First-principles data

DFT-PBEsol gives W3Cr2MoN6 [R3, No. 146] (remark: doubtful: the cell and its end members may not have kept one structure) a mixing energy relative to WMoN2 and WCrN2 in the R3 structure of 12.96 meV per atom.
optB88-vdW predicts that a nanosheet of α-gallium telluride (2L) has a valence band maximum below the vacuum level of 4.54 eV. In the lab, GaTe (C2/m) shows an ionisation energy of 4.95 eV.
HSEsol gives the (11-20) surface of MgCdS2 [R3m] (6.1 Å film) a conduction band minimum below the vacuum level of 3.39 eV.
DFT-PBE predicts that a (0 1 0)-oriented surface of CoNiGe2 [Pmc21, No. 26] (6.0 Å slab) has a work function φ of 4.34 eV.
DFT-PBE gives the (001) surface of KF [Fm-3m] (8.1 Å film) a conduction band minimum below the vacuum level of 0.86 eV.
DFT-PBEsol gives TiO2-II [Pbcn] a unit-cell parameter a of 4.539 angstrom, a b of 5.498 angstrom, a c-axis lattice parameter of 4.882 angstrom, a volumetric mass density of 4.353 g/cm^3, an average nearest-neighbor distance ⟨d_NN⟩ of 1.869 angstrom and a shortest interatomic distance of 1.869 angstrom. Experiment gives it a = 4.531, b = 5.501, c = 4.906 Å (powder, on the paper's own axes) and a density of 4.33 g/cm³ (columbite TiO2-II).
MACE-MPA-0+D3(BJ) (machine-learned potential) gives GaAl4PSb4 [R3m, No. 160] an elastic constant C44 of 23.94 GPa, a ν_VRH of 0.318, a Vickers hardness (empirical model) of 4.017 GPa, a longitudinal sound speed in the polycrystalline material of 4.813 km s⁻¹, a transverse sound velocity v_t of the polycrystalline aggregate of 2.487 km s⁻¹ and a Debye temperature from elastic constants of 276.8 K.
rev-vdW-DF2 predicts that a neutral Te-on-Se antisite in MoSeTe [P-3m1] (under +1.2% of biaxial strain in the (0001) plane (on the ordered crystal's own axes), 24-atom cell) has an average outward relaxation of the first-neighbor shell around the defect of 0.051 angstrom and a maximum displacement of a host atom from its unrelaxed position of 0.051 angstrom.
hybrid DFT (HSE06) gives a (0 1 0)-oriented surface of InAl4P3As2 [Cm, No. 8] (4.0 Å slab) a computed band gap E_g of 2.80 eV.
rev-vdW-DF2 predicts that a neutral selenium monovacancy in CdI2-type platinum diselenide (27-site supercell, μ_Pt at the Pt-rich limit) (remark: doubtful: it includes the strain energy of another functional's geometry) has a defect formation enthalpy ΔH_f of 1.62 eV.
rev-vdW-DF2 predicts that a nanosheet of CdCl2-type nickel(II) chloride [R-3m, No. 166] (4L) has a highest spin moment of any atom of 1.423 μ_B.
DFT (LDA) predicts that TiSnF8 [Cmmm] has a computed max. energy gap near E_F of 3.474 eV and a computed highest occupied to lowest unoccupied eigenvalue gap of 3.474 eV.
DFT (LDA) predicts that a nanosheet of WSSe [Cm, No. 8] (2L) has a computed E_g (direct) of 1.645 eV. When WSSe (alloy, P63/mmc) is measured, the optical gap is 1.77 eV (1 layer, micro-photoluminescence peak).
DFT-PBEsol gives a (11-20)-oriented surface of Mg2AsI [R3m, No. 160] (11.0 Å slab) a conduction band minimum below the vacuum level of 3.75 eV.
revPBE gives neutral interstitial hydrogen in LaYH2O4 [Pm, No. 6] (32 atoms/cell) a total magnetization of the cell of 1 μ_B and a highest spin moment of any atom of 0.379 μ_B.
HSEsol gives nitrogen at the oxygen position (2-fold site) in CuAlSnO4 [Imma, No. 74] (dopant: N, 4.17%) a total magnetization of the cell of 1.074 μ_B and a highest spin moment of any atom of 0.345 μ_B.
HSE06@PBE gives a (0 0 1)-oriented surface of rock-salt quicklime [Fm-3m, No. 225] (19.4 Å slab) a valence band maximum below the vacuum level of 5.34 eV.
DFT-PBE predicts that a (11-20)-oriented surface of Al2CS [R3m, No. 160] (10.4 Å slab) has a conduction band minimum below the vacuum level of 3.82 eV.
MACE-MPA-0 (machine-learned potential) predicts that a (1 1 0)-oriented surface of TaReS2Te2 [Imm2, No. 44] (10.2 Å slab) has a surface formation energy of 0.38 J/m².
DFT (LDA) predicts that a (1 1 0)-oriented surface of B3 aluminum antimonide (6.6 Å slab) (remark: doubtful) has a work function φ of 5.08 eV. Experimentally, it has a work function of 4.86 eV ((110) face).
PET-MAD-S 1.6 (machine-learned potential) predicts that NbVP2 [Imm2, No. 44] has an incompressibility of 173 GPa.
PBEsol+D3(BJ) predicts that AuBr [P42/ncm] has a computed E_g (direct) of 1.489 eV.
DFT (r2SCAN) gives a neutral calcium monovacancy in PbCl2-type calcium fluoride (24 atoms/cell) a total magnetization of the cell of 2 μ_B and a highest spin moment of any atom of 0.366 μ_B.
HSE03 predicts that Mg2SnGeO6 [R3, No. 146] has a computed max. energy gap near E_F of 4.345 eV and a computed highest occupied to lowest unoccupied eigenvalue gap of 4.345 eV.
WC gives CdHgSSe [Pmm2, No. 25] a computed highest occupied to lowest unoccupied eigenvalue gap of 0.000 eV.
DFT-PBEsol gives a neutral manganese monovacancy in L10-ordered MnGa (32 atoms/cell) an average outward relaxation of the first-neighbor shell around the defect of -0.019 angstrom and a maximum displacement of a host atom from its unrelaxed position of 0.035 angstrom.
DFT (LDA) gives a slab model of the (110) surface of mercury telluride (thickness ≈ 12 Å, Se substituted for the outermost Te) a valence band maximum below the vacuum level of 5.28 eV.
DFT-PBE gives ZnCdNi4O8 [F-43m] (remark: doubtful: it includes the strain energy of another functional's geometry) a mixing energy relative to ZnNi2O4 and CdNi2O4 in the Fd-3m structure of 12.32 meV per atom.
DFT-PBE predicts that Bi substituting for Sn in SnSi3CGe3 [Cm] (1 in 4) has a computed highest occupied to lowest unoccupied eigenvalue gap of 0.000 eV.
DFT-PBEsol gives SbTiO3 [R3m, No. 160] a density of states N(E) averaged over approximately E_F ± 0.2 eV of 0.599 states/eV per atom, an electron spin polarization in an energy window around E_F of 69.19 % and a highest spin moment of any atom of 0.676 μ_B.
DFT-PBE predicts that ordered Ga0.25Al0.75As [P2/m, No. 10] has a density of states N(E) averaged over approximately E_F ± 0.4 eV of 0.330 states/eV per atom.
PET-OMat-S (machine-learned potential) predicts that TiMoC [P3m1, No. 156] has a cell volume per atom of 12.7 Å3/atom.